Simulation summary

DFT (PBEsol) run on La2YAlO6 (lanthanum yttrium aluminum oxide) in No. 225 finished: density = 6.366 g/cm^3, average nearest-neighbor distance = 2.083 angstrom, a = 7.994 angstrom, average Y-site bond length (6 nearest neighbors) = 2.135 angstrom
r2SCAN meta-GGA run on CaPbTi2O6 (calcium lead titanium oxide) in No. 25 (remark: doubtful) finished: directionally averaged hole effective mass (harmonic mean) = 1.396 m_0
DFT-LDA run on PtNi3Si4 (platinum nickel silicide) in No. 6 finished: mean atomic volume = 12 Å3/atom
DFT (PBE) run on InGaPSb in No. 156, +1.2% biaxial strain in the (0001) plane finished: a = 4.341 angstrom, c lattice constant = 7.031 angstrom, density = 4.880 g/cm^3, average nearest-neighbor distance = 2.530 angstrom, shortest Sb nearest-neighbour distance = 2.677 angstrom, largest Sb–ligand distance in the first coordination shell = 2.872 angstrom
DFT (PBE) run on Sc4AlN5 (scandium aluminum nitride) in No. 166 finished: a = 3.142 angstrom, c lattice constant = 38.32 angstrom, density = 4.209 g/cm^3, average nearest-neighbor distance = 2.209 angstrom, shortest Sc nearest-neighbour distance = 2.239 angstrom, largest Sc–ligand distance in the first coordination shell = 2.241 angstrom
r2SCAN meta-GGA run on Mo2CoPtSi2 (molybdenum cobalt platinum silicide) in No. 166 finished: calculated bandgap = 0.0 eV
r2SCAN meta-GGA run on Fe-Pd-Co compound FePdCo2 in No. 139, -1.2% biaxial strain in the (001) plane finished: mean density of states in a window of roughly ±0.2 eV centred on E_F = 0.742 states/eV per atom, mean Fermi speed = 3.916 10⁵ m/s, spin polarisation of the electronic states near the Fermi level = -65.00 %, maximum local spin moment = 3.035 Bohr magnetons, E_strain = 2.518 meV/atom, mean in-plane stress (negative in compression) = -2.666 GPa
PBE+D3(BJ) run on InAuSb2 in P3m1 finished: mean atomic volume = 32 Å3/atom
GLLB-SC run on AgGaSeTe in No. 9, +1.2% biaxial strain in the (001) plane finished: calculated bandgap = 0.9 eV
PBE0@PBE run on orthorhombic ZnSiN2 in Pna21, at 5 GPa finished: calculated smallest direct gap = 6.110 eV
DFT (PBEsol) run on rammelsbergite (nickel diarsenide) in No. 58 finished: mean density of states in a window of roughly ±0.2 eV centred on E_F = 0.408 states/eV per atom
r2SCAN meta-GGA run on Li3N in P6/mmm, +0.5% uniaxial strain along [0001] finished: E_strain = 0.087 meV/atom, σ_uniaxial (tensile > 0) = 0.743 GPa
DFT (PBEsol) run on In3Ag5S4 (indium silver sulfide) in No. 8 finished: mean first-shell distance ⟨R⟩ for the S site = 2.459 angstrom
BLYP+D3 run on CdHgCl4 in C2/m (remark: doubtful) finished: directionally averaged hole effective mass (harmonic mean) = 1.272 m_0
PET-MAD-S 1.6 (machine-learned potential) run on Mg2SiGeO6 in No. 8, +3.38% shear strain between [010] and [100] finished: E_strain = 0.483 meV/atom, stress in shear = 0.500 GPa
r2SCAN meta-GGA run on HfPtS2Se2 in No. 156 finished: calculated smallest direct gap = 1.358 eV
PET-OMat-S (machine-learned potential) run on Li2SnN2 in P-3m1, +0.5% uniaxial strain along [0001] finished: mean atomic volume = 10 Å3/atom
r2SCAN+rVV10 run on AuAg2PdIn in R3m, -2.4% biaxial strain in the (0001) plane finished: mean density of states in a window of roughly ±0.2 eV centred on E_F = 0.287 states/eV per atom
PBE+D3(BJ) run on CdHgSe2 in P4/mmm, started as P4/mmm (remark: doubtful: it includes the strain energy of another functional's geometry) finished: E_form = -0.3 eV atom⁻¹
DFT (PBEsol) run on platinum dioxide, 2D sheet, +0.8% biaxial strain in its plane finished: electron affinity (EA) = 5.3 eV
DFT (PBE) run on CsCl-type LuHg in No. 221 finished: B_0 = 72 GPa
r2SCAN meta-GGA run on sodium chloride, at 4 GPa finished: mean atomic volume = 20 Å3/atom; vs experiment: NaCl (Fm-3m) at ambient pressure: volume 22.42 Å³/atom (295 K, diffraction)
DFT-LDA run on zinc germanium nitride in No. 187 finished: mean atomic volume = 12 Å3/atom; vs experiment: ZnGeN2 (Pna21): volume 11.40 Å³/atom (diffraction)
r2SCAN meta-GGA run on VFeSb in F-43m, on the lattice of NbFeSb (remark: doubtful) finished: lowest zone-center optical phonon frequency (negative if imaginary) = 159.6 cm-1
DFT (PBE) run on Na2PbSnO4 (sodium lead tin oxide) in No. 187 finished: E_form = -1.3 eV atom⁻¹
DFT (PBE) run on β-brass (CuZn) in Pm-3m finished: mean density of states in a window of roughly ±0.2 eV centred on E_F = 0.252 states/eV per atom, mean Fermi speed = 13.40 10⁵ m/s, Drude plasma energy ħω_p averaged over directions = 9.580 eV, orientation-averaged ρλ product = 7.239 10⁻¹⁶ Ω m²
r2SCAN meta-GGA run on wurtzite magnesium telluride finished: a = 4.573 angstrom, c lattice constant = 7.451 angstrom, density = 3.739 g/cm^3, average nearest-neighbor distance = 2.797 angstrom; vs experiment: a = 4.529 Å (wurtzite), density 3.86 g/cm³ (wurtzite, calculated (X-ray) density)
DFT (PBE) run on W2TiVO8 (tungsten titanium vanadium oxide) in No. 71, +1.2% biaxial strain in the (001) plane (remark: not the ground state) finished: calculated bandgap = 0.0 eV
DFT (PBE) run on SrBiCuSe3 (strontium bismuth copper selenide) in No. 63 finished: E_form = -0.8 eV atom⁻¹
DFT (PBE) run on Pd-Ag-Sn compound PdAg2Sn in No. 225 (remark: without LO-TO splitting) finished: top zone-centre optical mode = 142 cm-1
DFT (PBEsol) run on Zr2CN in No. 123, -1.5% uniaxial strain along [001] finished: mean density of states in a window of roughly ±0.2 eV centred on E_F = 0.246 states/eV per atom, mean Fermi speed = 8.040 10⁵ m/s, E_strain = 4.645 meV/atom, σ_uniaxial (tensile > 0) = -8.130 GPa
r2SCAN meta-GGA run on Ta4AlC3 (tantalum aluminum carbide) in No. 194 finished: mean atomic volume = 13 Å3/atom; vs experiment: volume 12.64 Å³/atom (293 K, diffraction)